Computed values

Compound & Symmetry & measured & Method & Remark & Formation energy [eV/atom] \\
\hline
calcium thioaluminate & No. 97 & - & PBEsol+SOC & - & -1.4 \\
Zr2Sn3S7Se3 & No. 156 & - & r²SCAN+D3(BJ) & - & -1.0 \\
TaRe & No. 221 & - & r2SCAN & - & -0.5 \\
HfMo3Ga2C2 & No. 156 & - & r²SCAN+SOC & - & -0.3 \\
NbCuCo4 & No. 216 & - & r2SCAN & - & 0.0 \\
Hg2Be3S5 & R3m & - & r2SCAN & - & -0.7 \\
D019 trititanium aluminide & - & formation enthalpy = -100 kJ/mol & LDA & - & -0.3 \\
In3AlP3As & No. 25 & - & HSE06 & - & -0.4 \\
PtTeF2 & No. 11 & - & rev-vdW-DF2 & - & -1.0 \\
Ti2MoAu & No. 123 & - & PET-MAD-S 1.6 (machine-learned potential) & - & -0.4 \\
Mn2Co3RuSn2 & Fmmm & - & AM05 & doubtful: it includes the strain energy of another functional's geometry & 0.0 \\
bismuth sesquioxide & No. 167 & Bi2O3 (monoclinic, P21/c): formation enthalpy = -574 kJ/mol (298 K) & r2SCAN & doubtful & -1.2 \\
Sr2OBr2 & No. 72 & - & WC & - & -2.7 \\
BaPt2Cd & No. 166 & - & RPA@r²SCAN & - & -0.6 \\
Ca2GaNbO6 & No. 87 & - & PBEsol & - & -2.8 \\
D019 MoRh3 & - & - & LDA & - & -0.3 \\